First-principles data

## Y2InSc3O6 (yttrium indium scandium oxide) (C2/m)
MACE-MPA-0 (machine-learned potential) results
maximum phonon frequency at Γ (simulation cell): 546.3 1/cm
YScO2–InScO2 mixing energy (R-3m endmembers as reference): -2.512 meV atom⁻¹

## Sr2SnPbO6 (strontium tin lead oxide) (Cm)
r2SCAN results
maximum phonon frequency at Γ (simulation cell): 662.4 1/cm
SrSnO3–SrPbO3 mixing energy (C2/m endmembers as reference): 2.755 meV atom⁻¹

## NaIn2Cl3 (sodium indium chloride) (C2/m)
r2SCAN results
maximum phonon frequency at Γ (simulation cell): 199.2 1/cm

## KBrF2 (C2/m)
r2SCAN results
maximum phonon frequency at Γ (simulation cell): 460.6 1/cm

## TlInBi2O8 (thallium indium bismuth oxide) (C2/m)
BEEF-vdW results
maximum phonon frequency at Γ (simulation cell): 613.0 1/cm

## NbTaAs2P2 (P1)
SevenNet-0 (machine-learned potential) results
maximum phonon frequency at Γ (simulation cell): 324.2 1/cm
TaNbAs4–TaNbP4 mixing energy (Cm endmembers as reference): 40.63 meV atom⁻¹

## IrNaSeS (Cm)
PET-OMAD-S (machine-learned potential) results
maximum phonon frequency at Γ (simulation cell): 324.6 1/cm
NaIrS2–NaIrSe2 mixing energy (R-3m endmembers as reference): 7.939 meV atom⁻¹

## SrP (strontium phosphide) (C2/m)
PET-OMAD-S (machine-learned potential) results
maximum phonon frequency at Γ (simulation cell): 507.7 1/cm

## MgNi2AsP (Fmm2)
PET-OMat-S (machine-learned potential) results
maximum phonon frequency at Γ (simulation cell): 373.8 1/cm

## Rb3FrTeSe (I2_12_12_1)
r2SCAN results
maximum phonon frequency at Γ (simulation cell): 97.70 1/cm
FrRb3Te2–FrRb3Se2 mixing energy (P-4m2 endmembers as reference): 5.505 meV atom⁻¹

## Mg3NiO4 (magnesium nickel oxide) (Pm-3m), +1.5% strain applied along the [110] axis
rigid-ion Morse (force field) results
maximum phonon frequency at Γ (simulation cell): 694.4 1/cm
strain energy per atom: 1.687 meV atom⁻¹
stress along the uniaxial loading direction (positive for tension): 3.777 GPa

## rock-salt ZnO (Fm-3m)
HSE06+D3(BJ) results
maximum phonon frequency at Γ (simulation cell): 566.1 1/cm

## RbCuZnSe2 (rubidium copper zinc selenide) (Cmme)
LDA results
maximum phonon frequency at Γ (simulation cell): 322.9 1/cm

## fcc Ru
PBEsol results
maximum phonon frequency at Γ (simulation cell): 156.4 1/cm
ν (Hill average): 0.251
polycrystalline P-wave velocity: 7.015 km/s
aggregate shear-wave velocity VS: 4.044 km/s
θD from elastic constants: 563.1 K
measured: Ru (P63/mmc): longitudinal speed of sound 6.78 km/s (single crystal, 295 K), transverse speed of sound 3668 m/s (polycrystal, 293 K); Ru (hcp, P63/mmc): Poisson's ratio 0.25; Ru (hexagonal, P63/mmc): Debye temperature 600 K (approximate)

## ordered Zn0.5Cd0.5Te (Pmn2_1)
SOGGA11 results
maximum phonon frequency at Γ (simulation cell): 177.2 1/cm
ZnTe–CdTe mixing energy (P42/mnm endmembers as reference): 18.63 meV atom⁻¹

## Ga3In3S3TeSe2 (P31m)
LDA results
maximum phonon frequency at Γ (simulation cell): 295.9 1/cm
InGaSSe–InGaSTe mixing energy (P3m1 endmembers as reference): -0.606 meV atom⁻¹

## AsPTe3 (Cm)
r2SCAN+D3(BJ) results
maximum phonon frequency at Γ (simulation cell): 291.8 1/cm
As2Te3–P2Te3 mixing energy (C2/m endmembers as reference): 5.817 meV atom⁻¹

## LuLa3Se4F4 (Imm2)
PBEsol results
maximum phonon frequency at Γ (simulation cell): 423.4 1/cm
LuSeF–LaSeF mixing energy (Cmcm endmembers as reference): 22.99 meV atom⁻¹

## AlGaTe2Se (Cmc2_1)
rVV10 results
maximum phonon frequency at Γ (simulation cell): 273.5 1/cm
GaAlSe3–GaAlTe3 mixing energy (Cmc21 endmembers as reference): 8.809 meV atom⁻¹

## Ba2CdBiAs (Cmc21)
r2SCAN results
maximum phonon frequency at Γ (simulation cell): 149.0 1/cm
Ba2CdBi2–Ba2CdAs2 mixing energy (Cmc21 endmembers as reference): 2.958 meV atom⁻¹

## InMg2NaSeS3 (Cm)
HSE06 results
maximum phonon frequency at Γ (simulation cell): 327.5 1/cm
NaMg2InSe4–NaMg2InS4 mixing energy (I-42m endmembers as reference): 2.426 meV atom⁻¹

## GaAlIn2N4 (gallium aluminum indium nitride) (Pc)
r2SCAN+D3(BJ)-ATM results
maximum phonon frequency at Γ (simulation cell): 713.6 1/cm

## CaIn2Zn2 (Fmmm)
PET-OMAD-S (machine-learned potential) results
maximum phonon frequency at Γ (simulation cell): 238.7 1/cm

## CoGa2Se4 (cobalt gallium selenide) (I-42m), (001)-plane biaxial strain: -1.5%
r2SCAN results
maximum phonon frequency at Γ (simulation cell): 295.0 1/cm
maximum atom-resolved spin moment: 2.379 Bohr magnetons
strain energy per atom: 2.861 meV atom⁻¹
average in-plane stress (σxx + σyy)/2 (tensile > 0): -1.314 GPa